compound, symmetry, case, functional, result, experiment
AgK5O2Se, P4/mmm, [001] axis strained uniaxially by +1%, HSE06, unit-cell parameter a 5.263 Å; length of lattice vector c 9.361 Å; density ρ 2.654 g/cm³; average nearest-neighbour interatomic distance 2.537 Å; shortest O nearest-neighbour distance 2.017 Å; maximum first-shell O–neighbour separation r_max 2.017 Å, -
AlIn3P3As, Cm, "biaxial ε∥ = +2.4%, (010) plane", r2SCAN, unit-cell parameter a 8.472 Å; cell length b 8.139 Å; length of lattice vector c 7.313 Å; density ρ 4.347 g/cm³; average nearest-neighbour interatomic distance 2.480 Å; shortest Al nearest-neighbour distance 2.399 Å, -
GaCdSbTe, R3m, -, r2SCAN, unit-cell parameter a 4.446 Å; length of lattice vector c 22.33 Å; density ρ 5.622 g/cm³; average nearest-neighbour interatomic distance 2.708 Å, -
Pb4AgAuO6, Cmcm, at 20 GPa, r2SCAN, unit-cell parameter a 12.91 Å; cell length b 5.229 Å; length of lattice vector c 9.893 Å; density ρ 12.23 g/cm³; average nearest-neighbour interatomic distance 2.149 Å; ⟨d⟩ from the Pb site to its 7 NNs 2.557 Å, -
Heusler Fe2MnSi, -, -, PBEsol, unit-cell parameter a 5.522 Å; density ρ 7.683 g/cm³; average nearest-neighbour interatomic distance 2.391 Å; shortest Mn nearest-neighbour distance 2.391 Å; maximum first-shell Mn–neighbour separation r_max 2.391 Å, "a = 5.664 Å (L2_1 full Heusler, 300 K, powder XRD)"
Sn2AuPdNi8, P-1, P = 7.5 GPa, r2SCAN, unit-cell parameter a 4.465 Å; cell length b 5.914 Å; length of lattice vector c 6.435 Å; density ρ 11.25 g/cm³; average nearest-neighbour interatomic distance 2.533 Å; shortest Au nearest-neighbour distance 2.561 Å, -
beta-V2O5, -, -, r2SCAN+D3(BJ), unit-cell parameter a 6.257 Å; cell length b 3.549 Å; length of lattice vector c 7.042 Å; density ρ 3.863 g/cm³; average nearest-neighbour interatomic distance 1.698 Å; conventional-cell β 90.33 degrees, "a = 7.102, b = 3.567, c = 6.274 Å (powder X-ray diffraction, on the paper's own axes); V2O5 (shcherbinaite, Pmmn): density 3.36 g/cm³ (synthetic)"
Tl2SeCl4Br2, I4/mmm, -3% biaxial strain in the (001) plane, HSE06, unit-cell parameter a 6.986 Å; length of lattice vector c 10.63 Å; density ρ 5.052 g/cm³; average nearest-neighbour interatomic distance 2.671 Å; shortest Se nearest-neighbour distance 2.384 Å; maximum first-shell Se–neighbour separation r_max 2.565 Å, -
Ga3PtRu2, P4/mmm, -, PBEsol, unit-cell parameter a 3.041 Å; length of lattice vector c 8.952 Å; density ρ 12.17 g/cm³; average nearest-neighbour interatomic distance 2.584 Å, -
Ni2Mo2W, I4mm, [001] axis strained uniaxially by -1.6%, r2SCAN, unit-cell parameter a 3.142 Å; length of lattice vector c 13.71 Å; density ρ 12.10 g/cm³; average nearest-neighbour interatomic distance 2.529 Å; shortest Ni nearest-neighbour distance 2.482 Å; maximum first-shell Ni–neighbour separation r_max 3.142 Å, -
Hf3Ru4Zn, R-3m, +2% biaxial strain in the (0001) plane, r2SCAN, unit-cell parameter a 4.593 Å; length of lattice vector c 21.45 Å; density ρ 12.78 g/cm³; average nearest-neighbour interatomic distance 2.637 Å; shortest Ru nearest-neighbour distance 2.615 Å; maximum first-shell Ru–neighbour separation r_max 3.209 Å, -
Ga2Ag7, P-3m1, [0001] axis strained uniaxially by +1%, r2SCAN, unit-cell parameter a 4.564 Å; length of lattice vector c 8.550 Å; density ρ 9.631 g/cm³; average nearest-neighbour interatomic distance 2.752 Å; shortest Ag nearest-neighbour distance 2.699 Å; maximum first-shell Ag–neighbour separation r_max 3.426 Å, -
RuO4, C2/c, at 1 GPa, HSE06+D3, unit-cell parameter a 9.185 Å; cell length b 4.393 Å; length of lattice vector c 8.404 Å; density ρ 3.620 g/cm³; average nearest-neighbour interatomic distance 1.669 Å; shortest Ru nearest-neighbour distance 1.669 Å, "RuO4 (monoclinic, C2/c) at ambient pressure: density 3.29 g/cm³ (298 K)"
Mg2Pb5S5Se2, Cm, -1% uniaxial strain along [010], r2SCAN, unit-cell parameter a 18.15 Å; cell length b 4.046 Å; length of lattice vector c 10.11 Å; density ρ 6.711 g/cm³; average nearest-neighbour interatomic distance 2.757 Å; shortest Se nearest-neighbour distance 2.829 Å, -
PdCs2S2, Cmc21, "biaxial ε∥ = -3.6%, (100) plane", HSE06, unit-cell parameter a 3.755 Å; cell length b 12.27 Å; length of lattice vector c 12.38 Å; density ρ 5.081 g/cm³; average nearest-neighbour interatomic distance 2.781 Å; shortest S nearest-neighbour distance 2.388 Å, -
Sr2PbB3P3O15, C2, +3% uniaxial strain along [100], r2SCAN, unit-cell parameter a 12.27 Å; cell length b 6.814 Å; length of lattice vector c 6.825 Å; density ρ 4.351 g/cm³; average nearest-neighbour interatomic distance 1.619 Å; shortest B nearest-neighbour distance 1.431 Å, -
tungstenite (WS2), P63/mmc, -, r2SCAN+rVV10, unit-cell parameter a 3.173 Å; length of lattice vector c 12.48 Å; density ρ 7.566 g/cm³; average nearest-neighbour interatomic distance 2.409 Å; shortest interatomic distance involving W 2.409 Å, "a = 3.154 Å (2H), density 7.5 g/cm³ (tungstenite, hexagonal, 283 K)"
MoTi2Zr2C4, Cm, "biaxial ε∥ = -4.5%, (001) plane", r2SCAN, unit-cell parameter a 9.478 Å; cell length b 4.379 Å; length of lattice vector c 6.920 Å; density ρ 6.641 g/cm³; average nearest-neighbour interatomic distance 2.102 Å; shortest C nearest-neighbour distance 2.056 Å, -
β-TeO2, -, [001] axis strained uniaxially by +0.8%, HSE06+D3, unit-cell parameter a 5.443 Å; cell length b 5.590 Å; length of lattice vector c 12.45 Å; density ρ 5.598 g/cm³; average nearest-neighbour interatomic distance 1.892 Å; shortest O nearest-neighbour distance 1.889 Å, "TeO2 (Pbca): a = 5.464, b = 5.607, c = 12.035 Å (diffraction, on the paper's own axes); unstrained TeO2 (tellurite, Pbca): density 5.9 g/cm³"
NiGe2, Cmce, "biaxial ε∥ = -2%, (010) plane", r2SCAN, unit-cell parameter a 10.62 Å; cell length b 5.821 Å; length of lattice vector c 5.609 Å; density ρ 7.815 g/cm³; average nearest-neighbour interatomic distance 2.460 Å; shortest Ge nearest-neighbour distance 2.455 Å, "NiGe2 (Cmce): a = 10.83, b = 5.763, c = 5.762 Å (on the paper's own axes)"
Ga2Ni4YLa, P-6m2, "biaxial ε∥ = +3.6%, (0001) plane", r2SCAN, unit-cell parameter a 4.288 Å; length of lattice vector c 8.992 Å; density ρ 6.983 g/cm³; average nearest-neighbour interatomic distance 2.558 Å; shortest La nearest-neighbour distance 2.761 Å; maximum first-shell La–neighbour separation r_max 3.429 Å, -
Co4TaSc3, P4/mmm, "biaxial ε∥ = -2%, (001) plane", r2SCAN, unit-cell parameter a 3.012 Å; length of lattice vector c 12.89 Å; density ρ 7.831 g/cm³; average nearest-neighbour interatomic distance 2.614 Å; shortest Ta nearest-neighbour distance 2.548 Å; maximum first-shell Ta–neighbour separation r_max 2.548 Å, -
Pd3Pt3Sc2, Pmmm, -, r2SCAN, unit-cell parameter a 3.963 Å; cell length b 3.986 Å; length of lattice vector c 7.997 Å; density ρ 13.07 g/cm³; average nearest-neighbour interatomic distance 2.810 Å, -
Fe3CrNb2, P63/mmc, [0001] axis strained uniaxially by +2.4%, PBEsol, unit-cell parameter a 4.763 Å; length of lattice vector c 7.804 Å; density ρ 8.778 g/cm³; average nearest-neighbour interatomic distance 2.490 Å; shortest Cr nearest-neighbour distance 2.408 Å; maximum first-shell Cr–neighbour separation r_max 2.408 Å, -
MgPb3Se2Te2, R3m, -, HSE06, unit-cell parameter a 4.359 Å; length of lattice vector c 43.26 Å; density ρ 7.413 g/cm³; average nearest-neighbour interatomic distance 3.028 Å, -
gamma-Ta2Ba4O9, P63/m, P = 4 GPa, r2SCAN, unit-cell parameter a 6.035 Å; length of lattice vector c 16.15 Å; density ρ 6.878 g/cm³; average nearest-neighbour interatomic distance 2.137 Å; shortest O nearest-neighbour distance 1.888 Å; maximum first-shell O–neighbour separation r_max 2.139 Å, "Ta2Ba4O9 (P63/m) at ambient pressure: a = 6.189, c = 16.128 Å (diffraction)"
Al2Ga5As5Sb2, R3m, [0001] axis strained uniaxially by +3%, r2SCAN, unit-cell parameter a 4.089 Å; length of lattice vector c 72.63 Å; density ρ 4.834 g/cm³; average nearest-neighbour interatomic distance 2.513 Å; shortest Sb nearest-neighbour distance 2.585 Å; maximum first-shell Sb–neighbour separation r_max 2.704 Å, -
Hf4Ca3SrSb8, R-3m, -, r2SCAN, unit-cell parameter a 8.456 Å; length of lattice vector c 22.13 Å; density ρ 6.892 g/cm³; average nearest-neighbour interatomic distance 2.990 Å; shortest Sr nearest-neighbour distance 3.220 Å; maximum first-shell Sr–neighbour separation r_max 3.220 Å, -
Ga2ScY3Se6, Cm, "biaxial ε∥ = -0.8%, (100) plane", r2SCAN, unit-cell parameter a 7.029 Å; cell length b 11.97 Å; length of lattice vector c 7.239 Å; density ρ 5.327 g/cm³; average nearest-neighbour interatomic distance 2.792 Å; shortest Ga nearest-neighbour distance 2.835 Å, -
ScHf2VC4, P2/m, -4.5% biaxial strain in the (010) plane, r2SCAN, unit-cell parameter a 5.244 Å; cell length b 3.284 Å; length of lattice vector c 5.299 Å; density ρ 9.650 g/cm³; average nearest-neighbour interatomic distance 2.126 Å; shortest C nearest-neighbour distance 2.062 Å, -
Au2TlKI4, I222, "biaxial ε∥ = -2.4%, (010) plane", HSE06, unit-cell parameter a 8.352 Å; cell length b 8.830 Å; length of lattice vector c 8.842 Å; density ρ 5.832 g/cm³; average nearest-neighbour interatomic distance 2.828 Å; shortest Tl nearest-neighbour distance 3.523 Å, -
Ga7NP3As3, R3m, -, r2SCAN, unit-cell parameter a 3.842 Å; length of lattice vector c 65.78 Å; density ρ 4.857 g/cm³; average nearest-neighbour interatomic distance 2.299 Å, -